When monoclinic BaSnCuSe3 (space group P21/m) is calculated with DFT-HSE06, the density of states within about 0.4 eV of the Fermi energy is 0.342 states/eV per atom.
When rhombohedral AgVF6 (space group R-3) is calculated with WC, the volume per atom is 14.6 A^3/atom.
When corundum-type Ti2O3 (space group R-3c) (-1.5% uniaxial strain along [1-100]) is calculated with DFT-PBEsol, the volume per atom is 10.2 A^3/atom. Measurements on unstrained Ti2O3 (R-3c) find a volume of 10.44 Å³/atom (diffraction).
When TaP (space group I41md) (-1.5% biaxial strain in the (100) plane) is calculated with DFT-PBEsol, the volume per atom is 15.2 A^3/atom.